Simulation summary

At the MACE-MPA-0 (machine-learned potential) level, silver gallium oxide (AgGaO$_2$) (I$\bar{4}$2d, #122) shows a bulk modulus of 91 GPa. As measured, AgGaO2 (delafossite, R-3m) has a bulk modulus of 172 GPa (powder, high-pressure X-ray diffraction). According to DFT-PBE, ordered In$_{0.5}$Ga$_{0.5}$N (P$\bar{6}$m2, #187) has a lattice constant a of 3.599 Å, a lattice constant c of 4.856 Å, a density of 6.480 g/cm³, a mean distance to the nearest neighbour of 2.078 Å and a shortest distance from Ga to another atom of 2.078 Å. At the DFT-PBEsol level, Ca1 Mn2 P2 (P$\bar{3}$m1, #164) (lattice fixed to that of SrMn$_2$P$_2$) shows a density of states within about 0.2 eV of the Fermi level of 0.673 states/eV per atom, a spin polarisation near the Fermi level of 19.00 % and a largest spin moment on one atom of 1.896 μB. In the lab, unstrained Ca1 Mn2 P2 (P-3m1) shows an ordered moment of 4.2 μB (single crystal, for Mn, 6 K, single-crystal neutron diffraction). At the PBE+D3(BJ) level, ScSbSeTe2 (R3m) (-2% biaxial strain in the (0001) plane) (remark: doubtful) shows a density of states within about 0.2 eV of the Fermi level of 0.034 states/eV per atom. According to hybrid DFT (HSE06), a 2D slab of In1 Sb1 Se1 Te2 has a calculated smallest direct gap of 1.156 eV. At the PBE+D3(BJ) level, ordered GaTe$_{0.25}$Se$_{0.25}$S$_{0.5}$ (P3m1, #156) shows an elastic constant C33 of 38.06 GPa and an elastic constant C44 of 10.37 GPa. At the PET-MAD-S 1.6 (machine-learned potential) level, Al1 As2 Ga2 Sb1 (P3m1, #156) shows a volume of 25.0 Å³ per atom. At the DFT-PBEsol level, O6 Pb2 Sn1 Zr1 (Imm2, #44) shows a calculated band gap of 2.69 eV. At the DFT-PBE level, Li3SbS4 (P-43m) shows a Poisson's ratio (Hill average) of 0.242, a longitudinal speed of sound in a polycrystal of 3.016 km/s, a transverse speed of sound in a polycrystal of 1.760 km/s and an elastic Debye temperature of 188.4 K. At the DFT-PBEsol level, Ba2 O6 Sn1 Ti1 (P4/mmm, #123) (biaxial ε$_∥$ = -1.6%, (100) plane) shows a volume of 13.1 Å³ per atom. At the DFT (r2SCAN) level, CSi7 (Amm2) shows a volume of 17.4 Å³ per atom. According to DFT-PBEsol, ordered ZrGe$_{0.5}$Si$_{0.5}$O$_4$ (Pmmm, #47) has a formation energy of -2.69 eV per atom. At the CHGNet 0.3.0+D3(BJ) (machine-learned potential) level, ceria (CeO$_2$) (Fm$\bar{3}$m, #225) shows a volume of 13.4 Å³ per atom. As measured, CeO2 (Fm-3m) has a volume of 13.18 Å³/atom (298 K, diffraction). At the HSE06@PBE level, CuPt-ordered Al$_{0.5}$Ga$_{0.5}$As shows a calculated band gap of 1.36 eV. At the DFT-PBE level, L11 PtPd (R-3m) shows a volume of 15.4 Å³ per atom. At the SevenNet-l3i5 (machine-learned potential) level, Cu1 Ga1 O4 Si1 (Cc, #9) (biaxial ε$_∥$ = +0.5%, (001) plane) (remark: doubtful: it relaxed to a cell whose proportions differ from the given one's by over 8%) shows an energy relative to the unstrained cell of 0.233 meV/atom and a mean in-plane stress, positive in tension of 0.651 GPa. According to HSE03, lithium iron phosphate (LiFePO$_4$) (Pnma, #62) (remark: not the ground state) has a net magnetic moment of 0.57 μB per atom. In the lab, LiFePO4 (Pnma) shows a saturation moment per atom of 0.6286 μB (orthorhombic olivine, single crystal, in a saturating field, 5 K, pulsed-field magnetization). According to DFT-PBEsol, CaF2-type platinum dialuminide (remark: without LO-TO splitting) has a highest zone-center phonon frequency of 299 cm⁻¹. According to GFN1-xTB (tight binding), SiGe (P-6m2) (remark: doubtful: the gap is so narrow that the bands may be crossed or inverted) has a calculated band gap of 0.13 eV. Experiment gives Si0.5Ge0.5 (alloy, amorphous) an optical gap of 1.43 eV (film, hydrogenated a-Si,Ge:H, about 50 at.% Ge, magnetron sputtered, Tauc plot). According to HSE06@PBE, ordered Mg$_{0.5}$Zn$_{0.5}$HfO$_3$ (R3, #146) (at a pressure of 6 GPa) has a calculated smallest direct gap of 6.612 eV. According to DFT-PBEsol, B4 Rh5 (P6$_3$/mmc, #194) (-2% uniaxial strain parallel to [11$\bar{2}$0]) has a lattice constant a of 3.304 Å, a lattice constant c of 20.38 Å, a density of 9.727 g/cm³, a mean distance to the nearest neighbour of 2.105 Å, a shortest distance from Rh to its first shell of neighbours of 2.054 Å and a longest distance from Rh to its first shell of neighbours of 2.296 Å. Experiment gives unstrained B4 Rh5 (P63/mmc) a = 3.306, c = 20.394 Å (diffraction). Experiment gives unstrained B4 Rh5 (hexagonal, P63/mmc) a density of 9.6 g/cm³ (theoretical density). At the DFT-PBE level, cubic perovskite lanthanum aluminate (biaxial ε$_∥$ = +1.5%, (111) plane) shows a hole mass (harmonic mean over directions) of 0.933 m_e, an energy relative to the unstrained cell of 6.449 meV/atom and a mean in-plane stress, positive in tension of 6.209 GPa. According to PBE+D3(BJ)+SOC, tetradymite-type Sb$_2$SeTe$_2$ (R$\bar{3}$m, #166) (remark: doubtful: it includes the strain energy of another functional's geometry) has an energy relative to the C2/m structure of -47.81 meV/atom. At the PET-OMat-S (machine-learned potential) level, As5 Ni1 Os3 Sb3 (Pm, #6) ((001) in-plane biaxial strain of -3%, no out-of-plane cell relaxation) shows an energy relative to the unstrained cell of 35.54 meV/atom and a mean in-plane stress, positive in tension of -10.85 GPa. According to DFT (r2SCAN), selenospinel CuRh$_2$Se$_4$ (biaxial ε$_∥$ = +1.6%, (001) plane) has a density of 6.994 g/cm³, a mean distance to the nearest neighbour of 2.435 Å, a shortest distance from Rh to its first shell of neighbours of 2.487 Å, a longest distance from Rh to its first shell of neighbours of 2.501 Å and a strain normal to the (001) plane of -1.680 %. According to MACE-MPA-0 (machine-learned potential), ordered Rb$_3$OCl$_{0.5}$I$_{0.5}$ (P4/mmm, #123) has a lowest optical phonon at the zone centre (negative if imaginary) of 30.47 cm⁻¹. At the hybrid DFT (HSE06) level, MgAgAs-type TiPtGe (biaxial ε$_∥$ = -0.5%, (111) plane) shows a calculated smallest direct gap of 2.583 eV. At the PET-OMat-S (machine-learned potential) level, ordered RuGe$_{0.5}$Si$_{0.5}$ (Pmn2$_1$, #31) shows a shear modulus (Hill average) of 91.13 GPa and a Young's modulus (Hill average) of 236.6 GPa. According to GW (G₀W₀@PBE), alpha-CsCl (Pm-3m) (-1% biaxial strain in the (111) plane) has a calculated smallest direct gap of 7.784 eV. When unstrained CsCl (Pm-3m) is measured, the band gap is 8.3 eV. At the HSE06@PBE level, Ba2CaWO6 (Fm-3m) (+1.6% biaxial strain in the (001) plane, other dimensions held) shows a calculated band gap of 4.52 eV. When unstrained Ba2CaWO6 (I4/m) is measured, the optical gap is 3.6 eV (at room temperature, from the onset of optical absorption). At the hybrid DFT (HSE06) level, Li1 O5 V2 (Pmmn, #59) shows a calculated band gap of 1.00 eV. According to MACE-MPA-0 (machine-learned potential), Co1 Rh1 (P3m1, #156) (remark: without LO-TO splitting) has a highest zone-center phonon frequency of 253 cm⁻¹.